Simulation summary

compound	symmetry	system	method	remark	result	experiment
CaScGa	P63/mmc	-	N12	-	density of states within about 0.2 eV of the Fermi energy 0.269 states/eV per atom	-
Hf2NbSe2Te4	P3m1, #156	+1% uniaxial strain along [11-20]	LDA	-	density of states within about 0.2 eV of the Fermi energy 0.404 states/eV per atom; strain energy per atom 0.782 meV atom⁻¹; axial stress under uniaxial loading (tensile positive) 0.964 GPa	-
ordered WTiSi1.5Ge0.5	Pm, #6	-	HSE	-	density of states within about 0.2 eV of the Fermi energy 0.404 states/eV per atom	-
intermetallic Mo2RuCu	P4mm, #99	-	r²SCAN	-	density of states within about 0.2 eV of the Fermi energy 0.945 states/eV per atom; ⟨vF⟩ 2.698 10⁵ m/s; polarization-averaged intraband plasma energy 4.142 eV; in-plane Drude plasma frequency 4.103 eV; ħω_p,c 4.219 eV; ⟨ρλ⟩ (orientational average) 9.914 10⁻¹⁶ Ω m²	-
intermetallic Ag9Pt	P4/mmm, #123	-	r²SCAN	-	density of states within about 0.2 eV of the Fermi energy 0.274 states/eV per atom	-
intermetallic RuPt3	Pm-3m, #221	-	GGA-PBEsol	-	density of states within about 0.2 eV of the Fermi energy 1.482 states/eV per atom; ⟨vF⟩ 3.402 10⁵ m/s; polarization-averaged intraband plasma energy 7.643 eV; ⟨ρλ⟩ (orientational average) 4.330 10⁻¹⁶ Ω m²	-
lithium selenide (LiSe8)	P-1, #2	-	HSE06+D3(BJ)	-	density of states within about 0.2 eV of the Fermi energy 0.128 states/eV per atom	-
intermetallic Zr4PdZn	P4/mmm, #123	-	LDA (VWN)+SOC	-	density of states within about 0.2 eV of the Fermi energy 0.707 states/eV per atom	-
YNi2B2C	I4/mmm	-2.4% biaxial strain in the (100) plane	HSE	-	density of states within about 0.2 eV of the Fermi energy 0.327 states/eV per atom	-
intermetallic AuAg3In2	Pm, #6	-	LDA	-	density of states within about 0.2 eV of the Fermi energy 0.243 states/eV per atom	-
ordered Sn0.125Si0.875	P3m1, #156	-	r2SCAN+SOC	-	density of states within about 0.2 eV of the Fermi energy 0.069 states/eV per atom	-
WMoPt2	Pmmm	on the lattice of WMoRh2	rev-vdW-DF2	-	density of states within about 0.2 eV of the Fermi energy 0.945 states/eV per atom	-
intermetallic TiIr	Cmmm, #65	-	HISS	-	density of states within about 0.2 eV of the Fermi energy 0.228 states/eV per atom; ⟨vF⟩ 3.983 10⁵ m/s	-
Ge3C	R3m	-	HISS	-	density of states within about 0.2 eV of the Fermi energy 0.050 states/eV per atom	-
Ga4N3As	Pmm2, #25	-	HSEsol	-	density of states within about 0.2 eV of the Fermi energy 0.041 states/eV per atom	-
intermetallic CaAl3Zn	I4mm, #107	-	BEEF-vdW	-	density of states within about 0.2 eV of the Fermi energy 0.201 states/eV per atom	-
W3TiC2Si2	P3m1, #156	-	MS0	-	density of states within about 0.2 eV of the Fermi energy 0.427 states/eV per atom	-
Sb4AlP4As	I-4m2, #119	on the lattice of In4AlP4As	r²SCAN	doubtful	density of states within about 0.2 eV of the Fermi energy 0.399 states/eV per atom	-
zirconium oxide (Zr2O)	Pnnm, #58	-	HSE12s	-	density of states within about 0.2 eV of the Fermi energy 0.296 states/eV per atom	-
Hf4AuC2As	P-6m2, #187	-	LDA	-	density of states within about 0.2 eV of the Fermi energy 0.443 states/eV per atom	-
hexagonal MnCoGe	-	+1.6% biaxial strain in the (10-10) plane	LDA	-	density of states within about 0.2 eV of the Fermi energy 0.885 states/eV per atom; spin polarization near EF -30.45 %; largest single-site spin moment (m_max) 2.841 μB	MnCoGe (hexagonal Ni2In-type, P63/mmc): ordered moment = 2.4 μB (for Mn, NMR)
ordered Hf0.5Zr0.5Rh3	P4/mmm, #123	-	BLYP	-	density of states within about 0.2 eV of the Fermi energy 0.951 states/eV per atom	-
intermetallic MgTaIr2	Fm-3m, #225	-	GGA-PBEsol	-	density of states within about 0.2 eV of the Fermi energy 0.920 states/eV per atom; ⟨vF⟩ 3.158 10⁵ m/s	-
calcium copper arsenide (CaCu4As2)	R-3m, #166	+6.75% shear strain between [0001] and [1-100]	HSE	-	density of states within about 0.2 eV of the Fermi energy 0.100 states/eV per atom; strain energy per atom 5.090 meV atom⁻¹; τ 1.577 GPa	-
ordered Mo0.25W0.75	Immm, #71	+2% biaxial strain in the (010) plane, other dimensions held	r²SCAN	-	density of states within about 0.2 eV of the Fermi energy 0.444 states/eV per atom; ⟨vF⟩ 7.330 10⁵ m/s; strain energy per atom 26.78 meV atom⁻¹; average in-plane stress (σxx + σyy)/2 (tensile > 0) 12.90 GPa	-
intermetallic TiNbNi2Zn2	P-3m1, #164	at 10 GPa	r²SCAN	-	density of states within about 0.2 eV of the Fermi energy 0.381 states/eV per atom	-
Ca2Cu2In	Immm	on the lattice of Ba2Cu2In	GGA-PBEsol	-	density of states within about 0.2 eV of the Fermi energy 0.489 states/eV per atom	-
Co2SiGe2	P-3m1	-	HSE	-	density of states within about 0.2 eV of the Fermi energy 0.262 states/eV per atom	-
LaCuAu2	I4/mmm	-	r2SCAN+SOC	-	density of states within about 0.2 eV of the Fermi energy 0.403 states/eV per atom; ⟨vF⟩ 6.145 10⁵ m/s	-
intermetallic TiMnIrNi	Pmmm, #47	-	r2SCAN+rVV10	not the ground state	density of states within about 0.2 eV of the Fermi energy 0.458 states/eV per atom; ⟨vF⟩ 4.011 10⁵ m/s; spin polarization near EF -72.40 %; largest single-site spin moment (m_max) 3.635 μB	-
intermetallic Y3Rh2Ag	P4/mmm, #123	-1.5% biaxial strain in the (001) plane	HSE	doubtful	density of states within about 0.2 eV of the Fermi energy 0.635 states/eV per atom; strain energy per atom 4.972 meV atom⁻¹	-
γ′-trinickel aluminide	-	+1.6% biaxial strain in the (001) plane, other dimensions held	GGA-PBEsol	-	density of states within about 0.2 eV of the Fermi energy 0.910 states/eV per atom; ⟨vF⟩ 2.345 10⁵ m/s; spin polarization near EF -41.84 %; largest single-site spin moment (m_max) 0.267 μB; strain energy per atom 7.333 meV atom⁻¹; average in-plane stress (σxx + σyy)/2 (tensile > 0) 6.478 GPa	unstrained Ni3Al (cubic Cu3Au type (L1_2), Pm-3m): ordered moment = 0.075 μB (for Ni, magnetisation)